With GGA-PBE, we obtain for Ta4VCN4 [Cm, No. 8] (+3% uniaxial deformation along [001]) a volume of 10.8 Å³ per atom.

Calculations on Fe6PtNi [P4/mmm, No. 123] (+1.5% uniaxial deformation along [110]) with GGA-PBEsol yield a volume of 11.8 Å³ per atom.

With GGA-PBEsol, we obtain for wurtzite ZnS [P63mc] (+2.25% uniaxial strain along [0001]) a volume of 19.5 Å³ per atom. Experimentally, unstrained ZnS (P63mc) has a volume of 19.81 Å³/atom (diffraction).

Calculations on zirconium orthosilicate [F-43m, No. 216] (biaxially strained by -0.5% in the (110) plane) with DFT-LDA yield a volume of 22.8 Å³ per atom. Experiment gives unstrained ZrSiO4 (I41/amd) a volume of 10.86 Å³/atom (diffraction).

Calculations on PbTiO3 [Pm-3m] (at 5 GPa) with GGA-PBEsol yield a volume of 11.7 Å³ per atom. Measurements on PbTiO3 (P4mm) at ambient pressure find a volume of 12.68 Å³/atom (298 K, diffraction).

With DFT-LDA, we obtain for KScTi2O6 [Fm-3m] a volume of 11.0 Å³ per atom.

With GGA-PBEsol, we obtain for germanium [Pm-3m, No. 221] (under 10 GPa pressure) a volume of 17.1 Å³ per atom. When Ge (Fd-3m) at ambient pressure is measured, the volume is 22.64 Å³/atom (298 K, diffraction).

Calculations on B2 zirconium cobalt [Pm-3m, No. 221] with GGA-PBE yield a volume of 16.3 Å³ per atom. Measurements on it find a volume of 16.29 Å³/atom (diffraction).

Calculations on Sn2SSe3 [C2/m] (-1% biaxial strain in the (100) plane) with PBE+D3(BJ) yield a volume of 24.6 Å³ per atom.

With GGA-PBEsol, we obtain for TiWO4 [I-4m2, No. 119] (biaxially strained by -0.75% in the (001) plane) a volume of 10.7 Å³ per atom.

With GGA-PBEsol, we obtain for Na2PdC2 [P-3m1, No. 164] a volume of 17.9 Å³ per atom.

Calculations on thortveitite-type copper(II) pyrophosphate with GGA-PBE yield a volume of 11.7 Å³ per atom. In experiments on it, the volume is 10.91 Å³/atom (diffraction).

Calculations on YSc3AlN5 [Imm2] (+1.2% biaxial strain in the (010) plane) with r²SCAN yield a volume of 11.7 Å³ per atom.

Calculations on Li2NaBi [Fm-3m, No. 225] with RPBE yield a volume of 22.4 Å³ per atom.

With GFN1-xTB (tight binding), we obtain for rutile (titania) (under 7.5 GPa pressure) a volume of 8.8 Å³ per atom. In experiments on TiO2 (P42/mnm) at ambient pressure, the volume is 10.39 Å³/atom (diffraction).

Calculations on MgGeO2 [Pm, No. 6] with rev-vdW-DF2 yield a volume of 14.6 Å³ per atom.

With GGA-PBE, we obtain for CoRuAl2 [P4/mmm, No. 123] (-1.5% uniaxial deformation along [001]) a volume of 12.6 Å³ per atom.

With GGA-PBE, we obtain for Pb2YBiO6 [P4/mmm, No. 123] a volume of 16.0 Å³ per atom.

Calculations on nickel monoaluminide [R-3m, No. 166] with EAM (force field) yield a volume of 12.2 Å³ per atom. Experiment gives NiAl (Pm-3m) a volume of 11.96 Å³/atom (diffraction).

With MACE-MPA-0 (machine-learned potential), we obtain for ordered Ge0.4Si0.6 [R-3m, No. 166] a volume of 21.4 Å³ per atom.

With PET-OMat-S (machine-learned potential), we obtain for ordered Ge1.5Si1.5N4 [P-6, No. 174] (+2% uniaxial deformation along [0001]) a volume of 11.8 Å³ per atom.

With GGA-PBEsol, we obtain for HfZrC2 [P4/mmm] a volume of 12.5 Å³ per atom.

Calculations on ordered In0.75Ga0.25N [Pm, No. 6] (+2% uniaxial deformation along [010]) with r²SCAN yield a volume of 14.6 Å³ per atom.

With CHGNet 0.3.0 (machine-learned potential), we obtain for Na5MnSO2 [P4/mmm, No. 123] a volume of 20.0 Å³ per atom.

Calculations on NbMo [Pm-3m, No. 221] with PET-OMat-S (machine-learned potential) yield a volume of 16.9 Å³ per atom.

With r²SCAN, we obtain for berlinite (aluminium phosphate) [P3121, No. 152] a volume of 12.9 Å³ per atom. Experimentally, it has a volume of 12.88 Å³/atom (298 K, diffraction).

Calculations on Nb2Mo2S5Se3 [P3m1, No. 156] with r2SCAN+D3(BJ) yield a volume of 19.6 Å³ per atom.

With GGA-PBE, we obtain for Ti6CoCu [P-6m2, No. 187] a volume of 15.4 Å³ per atom.

Calculations on ZnSiN2 [P3m1] (at 4.5 GPa) with DFT-LDA yield a volume of 9.9 Å³ per atom.

With GGA-PBE, we obtain for ordered Hg0.5Cd0.5Se [P3m1, No. 156] a volume of 30.4 Å³ per atom.

With GGA-PBE, we obtain for Ru2IrNiAl4 [R-3m, No. 166] a volume of 13.2 Å³ per atom.

With GFN1-xTB (tight binding), we obtain for NbW3S7Se [Pm, No. 6] a volume of 17.0 Å³ per atom.